Computed values

When TiTa₂NbRu₄ (Cmmm) is calculated with PBEsol (remark: doubtful: it includes the strain energy of another functional's geometry), the ΔE_f is -0.36 eV per atom.
We ran PBEsol on rock-salt ZrN (Fm3̄m) (uniaxial strain ε = +3% along [001]) and found that its D(E_F) is 0.338 states/eV per atom, its Fermi velocity averaged over the Fermi surface is 9.954 10⁵ m/s, its elastic strain energy is 15.68 meV atom⁻¹ and its uniaxial stress (tension positive) is 13.87 GPa.
When RhCu5Al2 (R-3m) is calculated with PET-OMAD-S (machine-learned potential), the bulk modulus is 156 GPa.
As measured, MoS2 (R3m) has a volume of 17.61 Å³/atom (diffraction). We ran PET-OMAD-S+D3(BJ) (machine-learned potential) on 3R-MoS2 (R3m) and found that its average volume per atom is 16.2 Å3/atom.
We ran PBE+U on HfZr₂GeO₈ (Pm) and found that its calculated minimum direct energy gap is 4.170 eV.
When Zr₃GeO₈ (I4̄2m) (uniaxial strain ε = -2% along [110]) is calculated with PBE, the mean ε_trans is 0.686 %.
Experimentally, unstrained WS2 (3R, R3m) has an optical gap of 2.07 eV. When rhombohedral WS₂ (-3% biaxial strain parallel to (0001)) is calculated with MS2, the calculated band-gap energy is 1.08 eV.
We ran PBE on Ge5SiN8 (Pm) (at 5 GPa) (remark: doubtful) and found that its harmonic mean of the directional hole effective masses is 8.324 m₀.
We ran PBEsol on Ag2NiSn (Pm) (remark: without LO-TO splitting) and found that its ω_max(Γ) is 201 cm-1.
When an isolated sheet of WSe₂ is calculated with GFN1-xTB (tight binding), the calculated band-gap energy is 2.04 eV.
When ordered Sc₀.₇₅In₀.₂₅N (C2/c) is calculated with PBE (remark: doubtful: it includes the strain energy of another functional's geometry), the ΔE_f is -1.54 eV per atom.
When TlGa₃AlAs₅ (R3m) (same cell size and shape as TlGa₃AlP₅) is calculated with BLYP+D3(BJ), the calculated band-gap energy is 0.00 eV.